{"compound": "ZnTe", "space_group": "P42/mnm", "experimental value": "ZnTe (sphalerite, F-43m): refractive index = 2.71 (298 K, average between LO phonon and gap (n infinity))", "method": "PBEsol+U", "onset of strong absorption (10 per μm) [eV]": 2.702, "reflectance at 589 nm [%]": 29.44, "refractive index at 589 nm": 3.347, "extinction coefficient at 589 nm": 0.281, "refractive index at 193 nm": 1.241, "extinction coefficient at 193 nm": 2.401}
{"compound": "InAuPd₄", "space_group": "C2/m", "system": "(001) plane strained biaxially by +1.6%", "method": "PET-OMAD-S (machine-learned potential)", "energy relative to the unstrained cell [meV/atom]": 4.450, "mean in-plane stress, positive in tension [GPa]": 2.783}
{"compound": "BaKP", "space_group": "F4̄3m", "method": "PET-MAD-S 1.6 (machine-learned potential)", "bulk modulus [GPa]": 26}
{"compound": "Al₂Ag₂TaGe", "space_group": "I4/mmm", "method": "DFT-PBEsol", "density of states within about 0.4 eV of the Fermi level [states/eV per atom]": 0.394}
{"compound": "NiAs-type BaO", "space_group": "P63/mmc", "system": "-0.8% biaxial strain in the (11-20) plane", "experimental value": "unstrained BaO (rock-salt, Fm-3m): refractive index = 1.98 (at 589 nm)", "method": "revM06", "onset of strong absorption (10 per μm) [eV]": 6.255, "reflectance at 589 nm [%]": 9.760, "refractive index at 589 nm": 1.909, "extinction coefficient at 589 nm": 0.000, "refractive index at 193 nm": 2.355, "extinction coefficient at 193 nm": 0.162}
{"compound": "α-Pd₃Nb", "system": "4 GPa", "experimental value": "Pd3Nb (I4/mmm) at ambient pressure: volume = 15.01 Å³/atom (diffraction)", "method": "AM05", "volume [Å³/atom]": 14.6}
{"compound": "OsMn₃Y₂Si₄", "space_group": "P4̄m2", "method": "DFT-r2SCAN", "density of states within about 0.2 eV of the Fermi level [states/eV per atom]": 0.472, "spin polarisation near the Fermi level [%]": -16.85, "shear modulus (Hill average) [GPa]": 89.10, "Young's modulus (Hill average) [GPa]": 219.7, "elastic constant C11 [GPa]": 228.9, "elastic constant C12 [GPa]": 107.9}
{"compound": "Pd₂Ni₇", "space_group": "P3̄1m", "method": "DFT-PBEsol", "density [g/cm³]": 10.05, "mean distance to the nearest neighbour [Å]": 2.457, "lattice constant a [Å]": 4.404, "lattice constant c [Å]": 6.136, "mean distance from the Pd site to its 12 nearest neighbours [Å]": 2.556}
{"compound": "Au₈SF₆", "space_group": "R3̄", "method": "SCAN", "remark": "doubtful: it includes the strain energy of another functional's geometry", "energy of formation [eV/atom]": -0.50}
{"compound": "In3AlN2As2", "space_group": "P3m1", "method": "r2SCAN+SOC", "volume [Å³/atom]": 19.9}
{"compound": "In7P5As2", "space_group": "I-4m2", "system": "+4.5% biaxial strain in the (100) plane, other dimensions held", "method": "DFT-r2SCAN", "remark": "doubtful: the gap is so narrow that the bands may be crossed or inverted", "calculated band gap [eV]": 0.04}
{"compound": "Ag₂SbF₈", "space_group": "C2/m", "method": "r2SCAN+D3(BJ)", "volume [Å³/atom]": 14.2}
{"compound": "HgMgS₂", "space_group": "Cm", "system": "(001) plane strained biaxially by +2%", "method": "DFT-HSE06", "calculated smallest direct gap [eV]": 2.041, "energy relative to the unstrained cell [meV/atom]": 4.154, "mean in-plane stress, positive in tension [GPa]": 1.371}
{"compound": "metacinnabar (HgS)", "system": "uniaxial strain ∥ [110]: +3.6%", "method": "DFT (LDA)", "energy relative to the unstrained cell [meV/atom]": 4.401, "uniaxial stress, positive in tension [GPa]": 1.686}
{"compound": "V₂Al₂BaO₈", "space_group": "P3̄", "method": "PBEsol+SOC", "net moment [μB/atom]": 0.15}
{"compound": "YV2Ru3", "space_group": "P4/mmm", "method": "DFT-r2SCAN", "density [g/cm³]": 8.827, "mean distance to the nearest neighbour [Å]": 2.616, "lattice constant a [Å]": 3.020, "lattice constant c [Å]": 10.19, "mean distance from the V site to its 8 nearest neighbours [Å]": 2.577}
{"compound": "Mg₄PbSe₂Te₃", "space_group": "I4̄m2", "method": "PET-OMat-S (machine-learned potential)", "lowest optical phonon at the zone centre (negative if imaginary) [cm⁻¹]": 13.30}
{"compound": "Cu7Cd", "space_group": "Fm-3m", "method": "DFT-PBEsol", "bulk modulus [GPa]": 150}
{"compound": "Pd₂Co₃Fe₃", "space_group": "P4mm", "system": "6 GPa", "method": "MACE-MPA-0 (machine-learned potential)", "volume [Å³/atom]": 12.3}
{"compound": "PdCoSi", "space_group": "P4/nmm", "method": "DFT-PBEsol", "energy of formation [eV/atom]": -0.49}
{"compound": "Ca₃SiN₃", "space_group": "R3̄", "method": "PBEsol+D3(BJ)", "hole mass (harmonic mean over directions) [m_e]": 0.982}
{"compound": "VS₂", "space_group": "Pa3̄", "method": "r2SCAN+D3(BJ)", "net moment [μB/atom]": 1.00}
{"compound": "Ni₇Ir", "space_group": "Fm3̄m", "method": "MACE-MPA-0 (machine-learned potential)", "longitudinal speed of sound in a polycrystal [km/s]": 5.833, "transverse speed of sound in a polycrystal [km/s]": 3.093, "elastic Debye temperature [K]": 456.4}
{"compound": "LaScO2Se", "space_group": "Cmcm", "system": "+2.4% uniaxial strain along [100]", "method": "HSEsol", "calculated smallest direct gap [eV]": 3.039}
{"compound": "Al₂Co₂Ti", "space_group": "R3m", "method": "DFT-r2SCAN", "net moment [μB/atom]": 0.38}
{"compound": "C4H5N3O5", "space_group": "P-1", "system": "+1.5% biaxial strain in the (001) plane, other dimensions held", "method": "DSH", "calculated band gap [eV]": 5.66}
{"compound": "Ga₂Mo₂C", "space_group": "P6₃/mmc", "system": "uniaxial strain ∥ [0001]: +0.8%", "method": "SevenNet-l3i5 (machine-learned potential)", "volume [Å³/atom]": 14.9}
{"compound": "ScPTe", "space_group": "P4/nmm", "system": "cell parameters taken from ScAsTe", "method": "r2SCAN+SOC", "density of states within about 0.2 eV of the Fermi level [states/eV per atom]": 0.394}
{"compound": "Pb6Hg2TeSSe6", "space_group": "I4mm", "method": "DFT-r2SCAN", "calculated band gap [eV]": 0.00}
{"compound": "CSe₂", "space_group": "P4₂/mnm", "system": "6 GPa", "method": "DFT (LDA)", "remark": "without LO-TO splitting", "top optical phonon [cm-1]": 1298}
{"compound": "PoPBr", "space_group": "P3m1", "method": "r2SCAN+D3(BJ)", "energy of formation [eV/atom]": -0.13}
{"compound": "Fe2AlB2", "space_group": "Cmmm", "system": "spins 120° spiral", "method": "DFT-PBEsol", "remark": "doubtful", "energy relative to the parallel start [meV per Fe atom]": 47.73}